DFT results

| Crystal | Symmetry | Functional | Result | observed |
|---|---|---|---|---|
| FeNiNa2O4 | P2/c | r2SCAN+U | enthalpy of formation -1.57 eV/atom | - |
| CaGeO3 | Cmcm | DFT-HSE06 | volume per atom 14.4 Å³ per atom | CaGeO3 (Pnma): volume = 10.32 Å³/atom (diffraction) |
| Rb2LiTc2O8 | C2 | DFT-r2SCAN | net magnetic moment μ 0.00 Bohr magnetons per atom | - |
| Zn3Cs2Se4 | Ibam | r2SCAN+rVV10 | computed smallest direct gap 2.90 eV | - |